WC gives ordered Hf₀.₅Zr₀.₅C [P4/mmm, no. 123] a density of states within about 0.4 eV of the Fermi level of 0.150 states/eV per atom. r2SCAN predicts that the (001) surface of cotunnite HfO2 [Pnma] (9.8 Å film) has a mean distance to the nearest neighbour of 2.041 Å, a distance between the film's outermost nuclei of 9.693 Å and a shortest distance between two atoms of 1.975 Å. r2SCAN gives 3C-SiC [F-43m] a calculated smallest direct gap of 5.058 eV. Experiment gives SiC (F-43m) a smallest direct gap of 6.0 eV (cubic, 300 K). WC gives the (001) face of CoNiSi₄ [C2/m, no. 12] (12.8 Å slab) a work function of 4.89 eV. MACE-MPA-0 (machine-learned potential) predicts that the (100) face of LiMnAs [P4/nmm, no. 129] (3.8 Å slab) (remark: not the ground state) has a surface energy of 0.70 J/m². PBE predicts that a (101̄0)-oriented slab of zirconium nitride (thickness ~8 Å, Ta replacing the outermost Zr atoms) has a work function of 3.78 eV. PBE gives Na₂ClF [P4/mmm, no. 123] a formation energy of -2.16 eV per atom. MEAM (force field) predicts that the (100) face of PdNi [C2/m, no. 12] (12.8 Å slab) has a surface energy of 1.47 J/m². MACE-MPA-0 (machine-learned potential) predicts that Al3GaO6 [Cm] has a volume of 9.9 Å³ per atom. PBE predicts that neutral zinc on the mercury site (site 3 of 3) in ordered Mg₀.₂Hg₀.₆Zn₀.₂Te [Imm2, no. 44] (30-site supercell, all Δμ = 0 relative to the elemental phases) (remark: doubtful: it includes the strain energy of another functional's geometry) has a formation energy of -0.44 eV. LDA gives a sheet of 2H-CdI2 [P-3m1] (2 layers) an ionization energy of 6.33 eV. r2SCAN gives a neutral interstitial hydrogen atom in ordered MgS₀.₅Se₀.₅ [R3m, no. 160] (cell size N_atoms = 32) a largest shift of a host atom of 0.044 Å. PBEsol predicts that a substitutional gallium impurity at the silicon site in tetragonal tungsten disilicide (biaxial ε_∥ = -0.5% on (001), 10% Ga) has a lattice constant a of 3.188 Å, a lattice constant c of 7.913 Å, a mean distance from the doped site to its 10 nearest neighbours of 2.637 Å and a change in volume per atom of 0.991 %. revPBE+D3(BJ) predicts that As substituting for Se in Sn2S3Se [P3m1] (1 in 4) has a substitution energy of 1.60 eV. LDA predicts that NbWS₄ [Cm, no. 8] has a density of states within about 0.2 eV of the Fermi level of 0.469 states/eV per atom. PBE predicts that a (11-20) film of MgSiAs2 (about 10 Å thick (on the ordered crystal's own axes), with Sb for the outermost As) has an ionization energy of 4.53 eV. PBE gives the (101̄0) face of Ga₆AsP₂Sb₃ [P31m, no. 157] (6.2 Å slab) a surface energy of 0.41 J/m². PBEsol gives the (112̄0) face of GePbCSn [R3m, no. 160] (4.1 Å slab) an electron affinity of 4.03 eV. PBE+D3(BJ) predicts that AlAg [P4/mmm, no. 123] has a density of states within about 0.4 eV of the Fermi level of 0.350 states/eV per atom. WC gives TiPtSiGe [Pmn2₁, no. 31] a density of states within about 0.2 eV of the Fermi level of 0.406 states/eV per atom. optB88-vdW predicts that Zr5CN4 [C2/m] has a density of states within about 0.4 eV of the Fermi level of 0.295 states/eV per atom. r2SCAN predicts that CuAu-ordered Al₀.₅Ga₀.₅As [P4̄m2, no. 115] has a calculated widest gap near the Fermi level of 1.471 eV and a calculated gap between filled and empty levels of 1.471 eV. rev-vdW-DF2 gives Ge₂BiSb₃Te₈ [Pm, no. 6] a formation energy of -0.13 eV per atom. PET-OMAD-S (machine-learned potential) predicts that Cu₅PdP₂As₂ [Fmm2, no. 42] has a volume of 16.1 Å³ per atom. PET-OMAD-S (machine-learned potential) predicts that a two-dimensional (2D) nanosheet of Bi₄Sb₂Te₆S₃ has a formation energy of -0.20 eV per atom. PBE predicts that the (100) face of ordered Hf₀.₅Ti₀.₅GeSi [C2, no. 5] (4.4 Å slab) (remark: doubtful) has a density of states within about 0.2 eV of the Fermi level of 0.357 states/eV per atom. PBEsol gives ordered Hf₀.₇₅Zr₀.₂₅GeSi [C222, no. 21] a density of states within about 0.4 eV of the Fermi level of 0.319 states/eV per atom and an energy of mixing from ZrGeSi and HfGeSi in the F222 structure of -0.439 meV/atom. PBEsol predicts that the (010) face of Ta₂WMo₂ [Fmmm, no. 69] (6.8 Å slab) has a mean distance to the nearest neighbour of 2.713 Å, a distance between the film's outermost nuclei of 4.644 Å and a shortest distance between two atoms of 2.673 Å. PBEsol predicts that a neutral silicon-site vacancy (4-fold site) in ordered Ge₀.₅SiSn₀.₅C [P3m1, no. 156] (cell size N_atoms = 24) has a density of states within about 0.4 eV of the Fermi level of 0.197 states/eV per atom. PBEsol predicts that Ti₃Nb₂CN₄ [Cm, no. 8] has a density of states within about 0.4 eV of the Fermi level of 0.399 states/eV per atom. PBEsol gives FeCoNi [I4mm] a magnetic moment of 1.60 μB per atom. Measurements on Fe0.3333Co0.3333Ni0.3333 (alloy, Fm-3m) find a saturation moment per atom of 1.7 μB (5 K, SQUID magnetometry). HSE06@PBE gives a two-dimensional (2D) nanosheet of CaH₂O₂ [P3̄m1, no. 164] (1 monolayer) an electron affinity of 0.96 eV.